Calculations on open-framework Si (Si24) with BEEF-vdW (remark: without LO-TO splitting) yield an ω_max(Γ) of 523 1/cm. As measured, Si (diamond cubic, Fd-3m) has a highest zone-centre phonon of 520.4 cm⁻¹ (Raman spectroscopy).
With hybrid DFT (HSE06), we obtain for AlTaB4 (#191) (remark: without LO-TO splitting) an ω_max(Γ) of 999 1/cm.
Calculations on HfVS2Se2 (C2/m) with rVV10 (remark: without LO-TO splitting) yield an ω_max(Γ) of 320 1/cm.
Calculations on NiCu2SiO4 (#10) with MACE-MPA-0 (machine-learned potential) (remark: without LO-TO splitting) yield an ω_max(Γ) of 719 1/cm.
Calculations on fluorite-type PtAl2 (Fm-3m) (+2.4% uniaxial strain along [111]) with DFT (r2SCAN) (remark: without LO-TO splitting) yield an ω_max(Γ) of 294 1/cm.
With DFT (PBEsol), we obtain for InSnSb (F-43m) (remark: without LO-TO splitting) an ω_max(Γ) of 105 1/cm.
Calculations on Ge3SiO8 (#65) with DFT (PBEsol) (remark: without LO-TO splitting) yield an ω_max(Γ) of 845 1/cm.
With DFT (PBEsol), we obtain for BiRhSe (#198) (external pressure of 10 GPa) (remark: without LO-TO splitting) an ω_max(Γ) of 261 1/cm.
With Hartree-Fock+SOC, we obtain for LiAlI4 (I-4) (-1.5% biaxial strain in the (100) plane) (remark: without LO-TO splitting) an ω_max(Γ) of 340 1/cm.
With PET-OMAD-S (machine-learned potential), we obtain for Ti4TaV3C4 (R3m) (remark: without LO-TO splitting) an ω_max(Γ) of 726 1/cm.
With PET-OMat-S (machine-learned potential), we obtain for CSi13 (#160) (remark: without LO-TO splitting) an ω_max(Γ) of 730 1/cm.
Calculations on PdLaAs (#194) with DFT (r2SCAN) (remark: without LO-TO splitting) yield an ω_max(Γ) of 200 1/cm.
Calculations on W2MoTa (#225) with PET-OMAD-S (machine-learned potential) (remark: without LO-TO splitting) yield an ω_max(Γ) of 216 1/cm.
With DFT (r2SCAN), we obtain for Ga5As3Sb2 (#160) (remark: without LO-TO splitting) an ω_max(Γ) of 263 1/cm.
With DFT (r2SCAN), we obtain for MgAl2O4 spinel (Fd-3m) (+1% uniaxial strain along [110]) (remark: without LO-TO splitting) an ω_max(Γ) of 766 1/cm. Measurements on unstrained MgAl2O4 (cubic spinel, Fd-3m) find a highest zone-centre phonon of 768 cm⁻¹ (single crystal, confocal Raman).
With DFT (r2SCAN), we obtain for Fe2NiPb (F-43m) (remark: without LO-TO splitting) an ω_max(Γ) of 216 1/cm.
With hybrid DFT (HSE06), we obtain for Al4InSbAs4 (#160) ((11-20)-plane biaxial strain: -0.5%) (remark: without LO-TO splitting) an ω_max(Γ) of 386 1/cm.
Calculations on RhV (#65) (uniaxial ε_[001] = +1.6%, ε⊥ = 0) with DFT (PBEsol) (remark: without LO-TO splitting) yield an ω_max(Γ) of 305 1/cm.
Calculations on tetragonal YC2 with N12 (remark: without LO-TO splitting) yield an ω_max(Γ) of 1713 1/cm.
With rev-vdW-DF2, we obtain for Cu3Au-type SnPd3 (remark: without LO-TO splitting) an ω_max(Γ) of 193 1/cm.
With DFT (PBEsol), we obtain for Ga2ZnSeSTe2 (#1) ((100)-plane biaxial strain: -3%) (remark: without LO-TO splitting) an ω_max(Γ) of 329 1/cm.
Calculations on 33R-SiC ((0001)-plane biaxial strain: -1.5%) with DFT (PBEsol) (remark: without LO-TO splitting) yield an ω_max(Γ) of 960 1/cm. In experiments on unstrained SiC (3-layer polytype, F-43m), the highest zone-centre phonon is 795 cm⁻¹ (Raman).
Calculations on Zn2Cs (#74) with DFT (LDA) (remark: without LO-TO splitting) yield an ω_max(Γ) of 276 1/cm.
With GFN1-xTB (tight binding), we obtain for 3R-NbS2 (R3m) (-0.5% biaxial strain in the (0001) plane) (remark: doubtful: it relaxed to a cell whose proportions differ from the given one's by over 8%; without LO-TO splitting) an ω_max(Γ) of 346 1/cm. Measurements on unstrained NbS2 (3-layer polytype, R3m) find a highest zone-centre phonon of 450 cm⁻¹ (Raman spectroscopy).